PBE run on Hg2CdMgBr8, 2D sheet finished: mixing energy relative to isostructural CdHgBr4 and MgHgBr4 sheets = 1.018 meV per atom
GFN1-xTB (tight binding) run on tetragonal Si3CGe2 [I-4m2] finished: DOS near EF (about ±0.4 eV) = 0.074 states/eV per atom
PBE+D3(BJ) run on tetragonal CdTeMoO6 [P-421m], 2D sheet, 1 layer finished: average electron effective mass = 1.11 mₑ
rev-vdW-DF2 run on hexagonal WTaS4 [P-6m2], Nb on the Ta site, 1 in 4 finished: ΔE_sub = -0.06 eV
PBEsol run on cubic Co4TiZr3Sb4 [P-43m] finished: direction-averaged hole mass mh (harmonic mean) = 1.317 mₑ, Hill-averaged shear modulus GH = 84.08 GPa, polycrystalline Young's modulus (Hill) = 212.7 GPa, maximum zone-centre phonon frequency ω_max of the modelled cell = 269.9 1/cm, energy of mixing ΔE_mix (reference states: TiCoSb and ZrCoSb, both in space group F-43m) = 12.58 meV per atom, ν (Hill average) = 0.265
AM05 run on Bi3SbTe6, sheet finished: ionization potential = 5.22 eV
RPBE run on trigonal ZnMgSe2 [P3m1], Br on the Se site (next to 1 Mg and 3 Zn), under -0.8% of biaxial strain in the (0001) plane, 1 in 18 (remark: doubtful: it includes the strain energy of another functional's geometry) finished: ΔE_sub = 1.56 eV
PBEsol run on orthorhombic TiHfSi4 [F222] finished: DOS near EF (about ±0.4 eV) = 0.340 states/eV per atom
PBE run on rhombohedral NbTiCN(11-20) surface [R3m], 7.7 Å film finished: WF = 3.53 eV
PBE+D3 run on monoclinic Al2PAs(010) surface [Cm], 4.0 Å film finished: ionization potential = 5.66 eV
r2SCAN run on rhombohedral yttrium monoaluminate (YAlO3) [R32], Ge on the Al site, 1 in 8 finished: unit cell dimension a = 5.394 Å, c lattice constant = 13.76 Å, doped-site bond distance d_avg, averaged over the 6 nearest neighbours = 2.119 Å, per-atom volume change ΔV/V0 = 1.628 %
PET-MAD-S 1.6 (machine-learned potential) run on cubic CdAg2Li(110) surface [Fm-3m], 7.0 Å film finished: γ_surf = 0.75 J/m²
PBE run on zinc blende gallium(III) arsenide(110) surface [F-43m], 14.2 Å film finished: CBM depth below vacuum = 4.14 eV [experiment: electron affinity = 4.07 eV (single crystal, (110) face, photoelectric threshold minus gap)]
r²SCANh run on tetragonal PbAu4Ge [I-4m2] (remark: doubtful: it includes the strain energy of another functional's geometry) finished: energy of mixing ΔE_mix (reference states: Au2Pb and Au2Ge, both in space group Fd-3m) = -8.739 meV per atom
PBE run on orthorhombic MoW2NbSe8 [Pmm2], Te on the Se site (next to 2 Mo and 1 W), 1 in 16 (remark: doubtful: it includes the strain energy of another functional's geometry) finished: ΔE_sub = 0.73 eV
PBE run on trigonal CdHgSe2(11-20) surface [P3m1], 4.4 Å film finished: average nearest-neighbor distance = 2.600 Å, separation of the film's two opposite outermost atomic planes = 2.630 Å, min. internuclear distance = 2.599 Å
PBE run on orthorhombic SiGeO4 [Cmmm] finished: unit cell dimension a = 6.126 Å, length of lattice vector b = 6.202 Å, c lattice constant = 2.801 Å
PBEsol run on orthorhombic Hf2Pb4Sb2O13 [Imm2] finished: unit cell dimension a = 7.513 Å, length of lattice vector b = 7.530 Å, c lattice constant = 10.62 Å, volumetric mass density = 9.049 g/cm³, average nearest-neighbor distance = 2.076 Å, average distance from Hf to its 6 nearest neighbors = 2.068 Å
PBE run on rhombohedral V8NbTaHf2 [R3m] (remark: doubtful) finished: DOS near EF (about ±0.4 eV) = 1.470 states/eV per atom
PBEsol run on fcc copper(311) surface, 14.0 Å film finished: DOS near EF (about ±0.2 eV) = 0.324 states/eV per atom
revPBE run on cubic titanium (Ti) [Fm-3m], neutral N in an interstitial position, 27-atom cell finished: DOS near EF (about ±0.4 eV) = 1.558 states/eV per atom
r2SCAN run on sulvanite-type copper tantalum selenide, neutral Ta vacancy, 32-atom cell finished: calculated largest spacing between adjacent energy levels near the Fermi level = 1.203 eV, calculated occupied-unoccupied gap = 0.000 eV [experiment: undoped Cu3TaSe4 (P-43m): band gap = 2.36 eV (powder, optical measurement)]
LDA run on InBP2 [P3m1], (11-20) surface, 3.7 Å film finished: ionization potential = 5.47 eV
PET-OMat-S (machine-learned potential) run on trigonal YScN2 [P3m1], Ca on the Sc site (site 2 of 3), 1 in 9 finished: ΔE_sub = 2.76 eV